How well do first-principles methods describe SbAs3S4F6 (Pbcm)?

### Volume
| source | value | notes |
|---|---|---|
| r2SCAN+rVV10 | 20.08 Å³/atom | calculated |
| expt. | 21.02 Å³/atom | diffraction |